Calculated properties

According to PBEsol, a neutral vacant Si site (VSi) (next to 4 Si) in ordered Sn0.375Si0.625 [P-43m, cubic] (32-atom supercell) (remark: doubtful: the moment doesn't fit the electron count, so bands are partly filled on this k-mesh) has a total spin magnetic moment of the cell of 0.578 μ_B and a maximum site-projected spin moment of 0.017 μ_B.
At the HSE03 level, elemental silicon shows a calculated energy band gap of 0.99 eV. Measurements on it find a band gap of 1.17 eV (diamond cubic, 0 K, literature experimental gap versus temperature).
At the PBEsol+U level, magnesium monoxide shows a volume of 9.4 Å3/atom. Experiment gives MgO (Fm-3m) a volume of 9.33 Å³/atom (diffraction).
According to LDA, the WTi5C6 (100) surface [C2/m, monoclinic] (12.8 Å thick film) has a workfunction of 4.35 eV.
At the PBE+D3(BJ) level, a neutral vacant Sb site (VSb) (site 2 of 2) in Sb4As3Br3 [P-1, triclinic] (40-atom supercell) shows a DOS within ~0.4 eV of EF of 0.199 states/eV per atom.
At the LDA level, RbKSn2O3 [R-3m, rhombohedral] shows a C33 of 66.64 GPa, a C44 of 10.86 GPa, a highest phonon frequency at q = 0 for the cell used in the calculation of 684.4 cm^-1, a Hill-averaged Poisson ratio of 0.246, an aggregate compressional wave velocity VP of 3.785 km/s and a shear sound speed (polycrystalline) of 2.197 km/s.
At the PBE level, Ti2N2S [Cmc21, orthorhombic] shows a calculated energy band gap of 1.31 eV.
According to MACE-MPA-0 (machine-learned potential), Sr3Hg2 [P4/mbm] has a formation energy from the elements of -0.45 eV/atom.